We ran PET-OMAD-S (machine-learned potential) on ordered Sn0.25Ge0.75S (#6) and found that its average volume per atom is 20.8 Å³/atom.
We ran DFT-PBEsol on Li2CuN (P3m1) and found that its average volume per atom is 10.7 Å³/atom.
We ran PBE+D3(BJ) on rutile TiO2 (#136) and found that its average volume per atom is 10.5 Å³/atom. When it is measured, the volume is 10.39 Å³/atom (300 K, diffraction).
When PdCo3 (#166) is calculated with PET-OMat-S (machine-learned potential), the average volume per atom is 12.2 Å³/atom.
When thiospinel FeIn2S4 is calculated with PET-OMat-S (machine-learned potential), the average volume per atom is 21.7 Å³/atom.
When LiWRu2 (Fm-3m) is calculated with DFT-PBE, the average volume per atom is 13.8 Å³/atom.
When CuPt-ordered Ga2PAs (R3m) is calculated with GFN1-xTB (tight binding), the average volume per atom is 23.2 Å³/atom.
We ran DFT-PBEsol on PdGe (#198) and found that its average volume per atom is 15.4 Å³/atom. In the lab, PdGe (Pnma) shows a volume of 15.75 Å³/atom (diffraction).
We ran DFT-PBEsol on rock-salt LiH and found that its average volume per atom is 7.8 Å³/atom. Experimentally, LiH (Fm-3m) has a volume of 8.16 Å³/atom (diffraction).
We ran DFT (r2SCAN) on ordered Si0.5Sn0.5 (#8) and found that its average volume per atom is 26.8 Å³/atom.
We ran MACE-MPA-0 (machine-learned potential) on YTaO4 (#115) (external pressure of 2 GPa) and found that its average volume per atom is 11.5 Å³/atom. As measured, YTaO4 (P2/c) at ambient pressure has a volume of 12.25 Å³/atom (diffraction).
When Ge7C (#38) is calculated with DFT (r2SCAN), the average volume per atom is 21.1 Å³/atom.